Simulation summary

When the (001) surface of TiIrGe in Pnma (11.0 Å film) is calculated with mBEEF, the calculated E_gap is 0.00 eV. Experiment gives bulk TiIrGe (Pnma) a band gap of 0 eV (a metal, no gap).

We ran sX-LDA on BaBF5 in Pmn21, No. 31 and found that its calculated E_gap is 9.72 eV.

When SrScAgSSe2 (110) in Cmcm, No. 63 (d_slab = 11.5 Å) is calculated with HISS, the calculated E_gap is 2.69 eV.

We ran HSE12s+SOC on La2PtPd2 (001) in Immm, No. 71 (d_slab = 12.1 Å) and found that its calculated E_gap is 0.00 eV.

We ran HSE06 hybrid DFT on a (101) slab of Nb2Co (t ≈ 10 Å, outermost Co atoms replaced with Fe) and found that its calculated E_gap is 0.00 eV.

When Ta4VGe3 (101) in I4/mcm, No. 140 (d_slab = 11.1 Å) is calculated with HSE06 hybrid DFT, the calculated E_gap is 0.00 eV.

When La2Pt6Zn in P-3m1, No. 164 is calculated with HSE06 hybrid DFT, the calculated E_gap is 0.00 eV.

When the (11-20) surface of In5N3As2 in R-3m (6.9 Å film) is calculated with HSE06 hybrid DFT, the calculated E_gap is 0.00 eV.

When Sc3Pd2Ni (10-10) in P-3m1, No. 164 (d_slab = 3.9 Å) is calculated with DFT (PBEsol), the calculated E_gap is 0.00 eV.

When V2Ni3 (001) in Cmcm, No. 63 (d_slab = 8.2 Å) is calculated with HSE06 hybrid DFT, the calculated E_gap is 0.00 eV.

We ran HSE06 hybrid DFT on UBi2O6 (11-20) in P-3m1, No. 164 (d_slab = 5.8 Å) and found that its calculated E_gap is 3.58 eV.

When CuAg2InP2O8 in C2/m is calculated with HSE06 hybrid DFT, the calculated E_gap is 2.47 eV.

We ran HSE06 hybrid DFT on La3Pt2Ge4 in C2/m and found that its calculated E_gap is 0.00 eV.

We ran HSE06 hybrid DFT on a (110) slab of ScPt2In (t ≈ 7 Å, outermost In atoms replaced with Sn) and found that its calculated E_gap is 0.00 eV.

When SnGe5Se3TeS2 in Cm, No. 8 is calculated with HSE06 hybrid DFT, the calculated E_gap is 0.32 eV.

We ran HSE06 hybrid DFT on Co2Au10InSn3 in Cm and found that its calculated E_gap is 0.00 eV.

We ran HSE06 hybrid DFT on BaMg2As2 (100) in I4/mmm, No. 139 (d_slab = 4.3 Å) and found that its calculated E_gap is 1.78 eV.

We ran r2SCAN+D3(BJ) on LiSc2NbN4 in Fmm2, No. 42 and found that its calculated E_gap is 0.95 eV.

We ran DFT (PBEsol) on Sr4Ir3PtSi4 in I-42m, No. 121 and found that its calculated E_gap is 0.00 eV.

When MgCd4S5 (100) in I-4m2, No. 119 (d_slab = 8.2 Å) is calculated with HSE06 hybrid DFT, the calculated E_gap is 2.85 eV.

When MgCu2SiSe3Te in Cm, No. 8 is calculated with DFT (PBEsol), the calculated E_gap is 0.68 eV.

We ran HSE06 hybrid DFT on CsKAc2Cl8 in Imma, No. 74 and found that its calculated E_gap is 5.10 eV.

We ran HSE06 hybrid DFT on BaCuBSe3 (100) in C2/m, No. 12 (d_slab = 15.4 Å) (remark: doubtful: the cells may differ in a second way, such as a distortion that only some of them made, so their differences needn't come from the stated change) and found that its calculated E_gap is 1.29 eV.

We ran r2SCAN+D3(BJ)-ATM on Ti8Ta (110) in I4/mmm, No. 139 (d_slab = 12.2 Å) and found that its calculated E_gap is 0.00 eV.